| formula | space group | system | experimental value | functional | remark | result |
|---|---|---|---|---|---|---|
| PbBr2 | P4_2/mnm, tetragonal | - | - | GLLB-SC | - | hole mass (harmonic mean over directions) 1.183 m_e |
| Ni6FePt | R-3m, rhombohedral | 2 + 2 superlattice | - | PET-OMat-S (machine-learned potential) | - | volume 11.6 Å³/atom |
| PdRuFe4 | Cmme, orthorhombic | 2 + 2 superlattice | - | RPBE | doubtful: it includes the strain energy of another functional's geometry | formation energy 0.07 eV/atom |
| cubic CsCdBr3 | - | - | volume = 30.28 Å³/atom (diffraction) | r2SCAN | - | volume 34.1 Å³/atom |
| In2MgZnSi2N6 | P1, triclinic | 1 + 1 superlattice | - | r2SCAN | - | volume 12.0 Å³/atom |
| MnFeCoNi | Pmmn | 1 + 1 superlattice | - | r2SCAN | - | calculated band gap 0.00 eV |
| Bi2Te3 | - | sheet, two layers, parallel, Te over Bi | - | HSE06 | - | calculated smallest direct gap 1.086 eV |
| NbWRe | Cmmm, orthorhombic | 1 + 1 superlattice | - | TPSS | - | calculated band gap 0.00 eV |
| L12 Ni3Pt | - | - | - | PBE | - | formation energy -0.07 eV/atom |
| ZrSnS3Te | P1, triclinic | 1 + 1 superlattice | - | r2SCAN | - | electron effective mass 0.67 m_e |
| RbAu3PI | P3m1, trigonal | - | - | PBEsol | - | volume 31.1 Å³/atom |
| SrCo2As2 | I4/mmm, tetragonal | - | - | MACE-MPA-0 (machine-learned potential) | - | volume 18.4 Å³/atom |